Benchmark for Sc2Rh5GaB2 (P4/mbm)

Lattice constant c. Calculations give 3.059 Å with r2SCAN meta-GGA. In the lab it is 3.05 Å (diffraction).

Volume. Calculations give 13.36 Å³/atom with DFT (PBE) and 13.11 Å³/atom with r2SCAN meta-GGA. Experiment gives 13.06 Å³/atom (diffraction).

Lattice constant a. Calculations give 9.255 Å with r2SCAN meta-GGA. In the lab it is 9.253 Å (diffraction).